According to r²SCAN, Mo2WTa [C2/m, #12] has a volume per atom of 16.2 Å3/atom.
According to r2SCAN+rVV10, Ta2W3Mn [R-3m] has a net spin moment of 0.44 μ_B/atom.
At the PET-OMat-S (machine-learned potential) level, MoRbTeO6 [P312, #149] (-1% uniaxial strain along [0001]) shows a volume per atom of 17.5 Å3/atom.
According to HSE06, GeSi2 [I4_1/amd, #141] has a computed band gap Eg of 1.08 eV.
According to GGA-PBEsol, Li2AcBSe4 [I-42m] has a volume per atom of 21.1 Å3/atom.
According to v2-sregTM, PtS2 [P6_3mc, #186] (+1.6% biaxial strain in the (0001) plane, other dimensions held) has a computed band gap Eg of 0.91 eV. Experimentally, unstrained PtS2 (P-3m1) has a band gap of 0.7 eV (powder, quoted from Hulliger).
According to SevenNet-0 (machine-learned potential), AlInLa2 [Fm-3m, #225] has a volume per atom of 29.4 Å3/atom.
At the MACE-MPA-0 (machine-learned potential) level, CdNaTlO2 [C2/m, #12] (remark: doubtful: the cell is unstable against strain in DFT) shows an incompressibility of 28 GPa.
At the PET-OMAD-S (machine-learned potential) level, AlGa3N2Sb2 [Cmm2, #35] (remark: without LO-TO splitting) shows a highest-frequency Γ mode without LO–TO splitting of 662 cm^-1.
According to LDA, Zn2Pd3Ti [P4/mmm, #123] has a net spin moment of 0.00 μ_B/atom.
At the r²SCAN level, Mg2La4SrBaO10 [I422, #97] shows a frequency of the lowest Γ-point optical mode (negative values denote imaginary frequencies) of 33.34 cm^-1, a mean electronic dielectric constant ε∞ of 4.160, a direction-averaged n(0) of 2.039 and a Δn (ne − no) of -0.095.
According to PET-OMat-S (machine-learned potential), PtRhB2 [F222] (remark: doubtful: the cell and its end members may not have kept one structure) has an energy of mixing ΔE_mix (reference states: PtB and RhB, both in space group I4/mmm) of -19.95 meV atom⁻¹.